Compound	Space group	Case	Theory	Remark	Result	expt.
Sc6FeSb2	#189	(21-30) surface	r²SCAN	-	surface formation energy 1.11 J m-2	-
Hf4WN4	#87	(310) surface	r²SCAN	-	WF 2.73 eV	-
Ag2GaAlS4	#82	(110) surface	r²SCAN+rVV10	-	surface formation energy 0.65 J m-2	-
Pt8In2P	#123	(113) surface	r²SCAN	-	WF 5.04 eV	-
SrLa2Mn6Ge6	#139	-	r²SCAN, harmonic	-	minimum optical phonon frequency at q = 0 (r2SCAN, imaginary given as negative) 54 cm-1; r2SCAN maximum zone-center phonon frequency without the nonanalytic correction 235 cm-1; minimum r2SCAN phonon frequency at cell-doubling zone-boundary points (negative if imaginary) 29 cm-1; wavenumber of the largest imaginary mode at the r²SCAN level (written as negative, 0 if absent) 0 cm-1; r²SCAN maximum phonon frequency ω_max 238 cm-1; average phonon frequency ⟨ω⟩ calculated with r2SCAN 155 cm-1	-
La2IrAu	#11	-	r²SCAN	-	second-highest principal plasma energy divided by the highest 0.95; flat-surface absorptance averaged over the solar spectrum 47 %; visible light transmittance of a film 10 nm thick 25 %; plasmonic quality factor −ε1/ε2 at 350 nm 0.232; reflectivity R(λ = 350 nm) 53 %; absolute reflectance anisotropy between polarizations at 350 nm 8 points	-
Sr2Bi4Ti5O18	Aea2	-	r²SCAN, on the structure from HSE06	-	high-frequency dielectric constant calculated with r2SCAN 5.77	-
InSn2Br5	I4/mcm	-	DD-r²SCANH with spin-orbit coupling	-	calculated energy band gap 3.16 eV	-
Sr3Sn2O7	Cmc21	temperature: 300	HSE06	-	lattice thermal cond. κ_latt ∥ c (T = 300 K, HSE06, Boltzmann eq.) 3.09 W/(m K)	-
NiGeTeO6	#149	-	r²SCAN+U	-	G 82 GPa; E-modulus 211 GPa	-
FeVMoO7	#2	-	r²SCAN+U	-	thermal-conductivity-weighted median phonon mean free path Λ50 at room temperature (Boltzmann transport, r2SCAN with Hubbard U) 1.8 nm; r2SCAN+U BTE 4ph share of heat-carrying phonon scattering at room temperature 36.1 %	-
lutetium arsenate	#141	-	r²SCAN	without LO-TO splitting	maximum zone-center phonon frequency (no LO-TO splitting) 890 cm-1	highest zone-centre phonon = 905 cm⁻¹ (polarised Raman)
KAsTeO6	#74	treated as non-magnetic	r²SCAN	-	D_calc 4.82 g/cc; E_coh 3.93 eV atom⁻¹	-
Cr2UO6	#162	-	Boltzmann equation in r²SCAN+U	-	proportion of κ_lat due to intermode phonon tunnelling at room temperature (Boltzmann transport, r²SCAN+U) 0.92 %; mean phonon Γ/ω at room temperature (r2SCAN+U BTE) 0.68 %	-
Ta4N5	#87	-	LDA	-	D_calc 13.55 g/cc; decomposition energy ΔEd (compound minus competing phases) 32 meV per atom; DOS(EF) 0.17 per eV per atom	-
CuAu-ordered GaAlAs2	P-4m2	temperature: 300	Boltzmann equation in r²SCAN	-	isotropic average of the lattice thermal conductivity at room temperature at the r2SCAN level 43.05 W/(m K); worst-direction phonon thermal conductivity kph at room temperature (Boltzmann transport, r2SCAN) 38.75 W/(m K); κL anisotropy (max/min) at room temperature from the r²SCAN phonon BTE 1.17; average relative linewidth ⟨Γ/ω⟩ at room temperature from the r2SCAN phonon Boltzmann equation 0.33 %; relative coherence contribution to the lattice thermal conductivity at room temperature (BTE, r2SCAN) 0.07 %	Al0.5Ga0.5As (alloy, F-43m): thermal conductivity = 11 W/(m K) (alloy)